According to WC, tetragonal barium metatitanate [No. 99] has a calculated band-gap energy of 1.8 eV. Experimentally, BaTiO3 (P4mm) has a band gap of 3.3 eV (perovskite, approximate).
According to GGA-PBEsol, ZrGeSi2O8 [C2] has a calculated band-gap energy of 4.4 eV.
At the LDA level, Al1 B3 N4 [No. 44] (at 0.5 gigapascals) shows a calculated band-gap energy of 2.8 eV.
According to HSE06@PBE, W2Se3Te [P3m1] (P3m1 order with 15% unlike pairs) has a calculated band-gap energy of 1.1 eV.
At the rev-vdW-DF2 level, Al1 Co1 O6 Y2 [No. 25] (keeping the Bi₂CoAlO₆ lattice) shows a calculated band-gap energy of 0.0 eV.
According to HSE06@PBE, Ca4Bi2O [I4/mmm] has a calculated band-gap energy of 1.6 eV.
At the PBE+U level, Pb2ZrTiO6 [Amm2] shows a calculated band-gap energy of 2.9 eV.
According to HSE, Cd2 Hg1 Se3 [No. 119] has a calculated band-gap energy of 0.6 eV.
At the HSE06@PBE level, Ga5 In3 P8 [No. 6] shows a calculated band-gap energy of 1.9 eV.
According to GGA-PBE, HfTi3N4 [Cmmm] (+2% biaxial strain in the (001) plane) has a calculated band-gap energy of 0.0 eV.
At the GW (G0W0 from PBE) level, Ge2 Sc2 Te5 [No. 164] shows a calculated band-gap energy of 1.0 eV.
At the GGA-PBEsol level, dolomite-type BaB2TiO6 [R-3] (+1% uniaxial strain along [0001]) shows a calculated band-gap energy of 2.6 eV.
According to LDA, Ba2 O6 Sn1 Zr1 [No. 123] has a calculated band-gap energy of 2.3 eV. In the lab, BaZr0.5Sn0.5O3 (alloy, Pm-3m) shows a band gap of 4.2 eV (UV-vis diffuse reflectance at room temperature).
According to GW (G0W0 from PBE), S1 Te1 Zn2 [No. 115] has a calculated band-gap energy of 1.6 eV. When ZnS0.5Te0.5 (alloy) is measured, the band gap is 2.36 eV.
At the r²SCAN level, Mo1 N2 Zr1 [No. 164] (-1% uniaxial deformation along [11̄00]) shows a calculated band-gap energy of 0.0 eV.
According to PBE0, N5 Sc4 Y1 [No. 12] (biaxially strained by -1% in the (001) plane) has a calculated band-gap energy of 1.5 eV.